Calculated properties

* Cu2O (Pn-3m), -1.5% uniaxial strain along [001]: GGA-PBE (remark: without LO-TO splitting) highest zone-center phonon 622 cm⁻¹; vs experiment: unstrained Cu2O (cuprite, Pn-3m): highest zone-centre phonon 605 cm⁻¹ (single crystal, infrared reflectance with Kramers-Kronig transformation)
* 4H-SiC, uniaxial [0001] strain of -2.4%: GFN1-xTB (tight binding) (remark: without LO-TO splitting) highest zone-center phonon 794 cm⁻¹; vs experiment: unstrained SiC (3-layer polytype, F-43m): highest zone-centre phonon 795 cm⁻¹ (Raman)
* RbBrF6 (R-3): vdW-DF-C09 (remark: without LO-TO splitting) highest zone-center phonon 522 cm⁻¹; vs experiment: highest zone-centre phonon 564 cm⁻¹ (powder, Raman spectroscopy at room temperature)
* GaIn2PSb2 (Imm2): PET-OMat-S (machine-learned potential) (remark: without LO-TO splitting) highest zone-center phonon 287 cm⁻¹
* Mg3P2 (P-3m1): GGA-PBE (remark: without LO-TO splitting) highest zone-center phonon 337 cm⁻¹
* ordered Mg0.75Zn0.25O (P-6m2): GGA-PBEsol (remark: without LO-TO splitting) highest zone-center phonon 573 cm⁻¹
* beta-SrCN2: GGA-PBE (remark: without LO-TO splitting) highest zone-center phonon 2022 cm⁻¹
* Ga2In3ScN6 (Cm): PET-OMat-S (machine-learned potential) (remark: without LO-TO splitting) highest zone-center phonon 618 cm⁻¹
* InAlN2 (P3m1), at 10 GPa: GGA-PBEsol (remark: without LO-TO splitting) highest zone-center phonon 764 cm⁻¹
* β-MgCl2 (P-3m1), biaxial ε_∥ = +1%, (0001) plane: rVV10 (remark: without LO-TO splitting) highest zone-center phonon 324 cm⁻¹
* GaAlP2 (P3m1), -3% uniaxial strain along [11-20]: PBE+D3(BJ) (remark: without LO-TO splitting) highest zone-center phonon 452 cm⁻¹
* AlGa2Sb3 (P3m1): PET-OMat-S (machine-learned potential) (remark: without LO-TO splitting) highest zone-center phonon 311 cm⁻¹
* dhcp Pd, biaxial ε_∥ = +1%, (0001) plane: PET-OMat-S (machine-learned potential) (remark: without LO-TO splitting) highest zone-center phonon 209 cm⁻¹
* PdZrP2 (P4/nmm): GGA-PBE (remark: without LO-TO splitting) highest zone-center phonon 327 cm⁻¹
* wurtzite GaAs: DFT-LDA (remark: without LO-TO splitting) highest zone-center phonon 274 cm⁻¹; vs experiment: GaAs (P63mc): highest zone-centre phonon 267 cm⁻¹ (nanostructure, Raman scattering at room temperature)
* rock-salt InN (Fm-3m), at 3 gigapascals: TPSS (remark: without LO-TO splitting) highest zone-center phonon 305 cm⁻¹; vs experiment: InN (F-43m): highest zone-centre phonon 457 cm⁻¹ (film, Raman scattering)